## CrSCl (Pmmn, No. 59), +1% biaxial strain in the (001) plane
HSE06 hybrid DFT results
largest atomic spin magnetic moment: 2.844 μB

## FeBi2PbO6 (R3, No. 146)
r2SCAN meta-GGA results
largest atomic spin magnetic moment: 3.454 μB

## Cs2UI6 (P-3m1, No. 164)
HSE06 hybrid DFT results
largest atomic spin magnetic moment: 2.082 μB

## KCdCrBr6 (P312, No. 149), -0.5% biaxial strain in the (0001) plane
SCAN results
largest atomic spin magnetic moment: 2.960 μB

## MnTiBr6 (R-3, No. 148)
LDA+U results
largest atomic spin magnetic moment: 4.447 μB

## Rb2CoF4 (I4/mmm, No. 139)
HSE06 hybrid DFT results
largest atomic spin magnetic moment: 2.776 μB

## 1T-Gd2CCl2 (P-3m1, No. 164)
LDA+U results
largest atomic spin magnetic moment: 6.883 μB

## MgMnF6 (P312, No. 149)
HSE06 hybrid DFT results
largest atomic spin magnetic moment: 2.873 μB

## VNbO4 (P21/m), +6.75% shear strain between [001] and [100]
HSE06 hybrid DFT results
largest atomic spin magnetic moment: 1.729 μB

## Cr2OSBr2 (Pmmn, No. 59), at 1.5 GPa
TM results
largest atomic spin magnetic moment: 2.974 μB

## UNCl (P4/nmm)
DFT (PBEsol) results
largest atomic spin magnetic moment: 1.949 μB

## MnZnGa4O8 (F-43m), +2% biaxial strain in the (111) plane
DFT (PBEsol) results
largest atomic spin magnetic moment: 4.371 μB
strain energy E_s: 8.307 meV/atom
average of the two in-plane principal stresses (tension taken as positive): 6.404 GPa

## TlCdCrCl6 (P312, No. 149)
DFT (PBEsol) results
largest atomic spin magnetic moment: 2.815 μB
magnetocrystalline anisotropy energy (positive for an easy axis): -0.001 meV/atom
MAE per unit volume (positive for easy-axis anisotropy): -0.005 MJ/m³
orbital moment of the most magnetic element: -0.026 μB

## TiVCr2N4 (Pm, No. 6)
HSE06 hybrid DFT results
remark: doubtful
largest atomic spin magnetic moment: 2.723 μB

## Li3PuO4 (I4/mmm, No. 139)
HSE06 hybrid DFT results
largest atomic spin magnetic moment: 3.402 μB

## Na3CrI6 (P-31c, No. 163)
PBE0 results
largest atomic spin magnetic moment: 3.241 μB

## CuMnO2 (P-1, No. 2)
mBJ results
largest atomic spin magnetic moment: 3.558 μB
measured: ordered moment 3.03 μB (triclinic low-temperature crednerite (C-1 setting), for Mn, 4 K, neutron powder diffraction)

## C14H24N2NiO15P4 (C2/c, No. 15), -2% biaxial strain in the (001) plane
rVV10 results
largest atomic spin magnetic moment: 1.593 μB

## MnC18N5H16O4 (P-1, No. 2), +4.5% uniaxial strain along [001], other dimensions held
RS-DDH results
largest atomic spin magnetic moment: 3.450 μB

## C4H12Br4FeP (F-43m, No. 216), +2% biaxial strain in the (001) plane, other dimensions held
TASK results
largest atomic spin magnetic moment: 3.996 μB

## Li2MnSiSe4 (I-42m)
DFT (PBEsol) results
largest atomic spin magnetic moment: 4.101 μB

## MnAl2TiO6 (R3), +1% biaxial strain in the (0001) plane
AM05 results
remark: not the ground state
largest atomic spin magnetic moment: 4.457 μB

## Sr3PbCu2O6 (P1, No. 1), C2 order
HSE06 hybrid DFT results
remark: doubtful
largest atomic spin magnetic moment: 0.387 μB

## YbFe2Ge2 (I4/mmm, No. 139), spins alternating (001) planes
r2SCAN meta-GGA results
largest atomic spin magnetic moment: 2.702 μB
energy relative to the ferromagnetically initialized state: 6.64 meV per Fe atom

## BaMn2F6 (P-31m, No. 162), on the lattice of PbMn2F6
HSE06 hybrid DFT results
largest atomic spin magnetic moment: 4.640 μB

## Sr2NiReO6 (I4/m)
r2SCAN meta-GGA results
remark: doubtful: two programs disagree under PBEsol
largest atomic spin magnetic moment: 1.697 μB

## MnCoAl4O8 (F-43m)
HSE06 hybrid DFT results
remark: not the ground state
largest atomic spin magnetic moment: 4.511 μB

## Ba2MnWO6 (Fm-3m, No. 225), at 10 GPa
SCAN results
largest atomic spin magnetic moment: 4.454 μB
measured: Ba2MnWO6 (cubic double perovskite, Fm-3m) at ambient pressure: ordered moment 4.5 μB (for Mn, 2 K, neutron powder diffraction)

## CoVO3F (Cmc21)
PBE+U results
largest atomic spin magnetic moment: 3.020 μB

## PdNiF6 (R-3), spins up-up-down-down
LDA+U results
largest atomic spin magnetic moment: 1.735 μB
energy measured from the state obtained with initially parallel spins: 0.540 meV per Ni atom

## C4H12CuN2O4 (P21/c)
PBEsol+U+SOC results
largest atomic spin magnetic moment: 0.637 μB
magnitude of the largest atomic orbital magnetic moment: 0.041 μB

## Sr2UCu2S5 (C2/m, No. 12), +1% uniaxial strain along [001]
HSE06 hybrid DFT results
largest atomic spin magnetic moment: 1.874 μB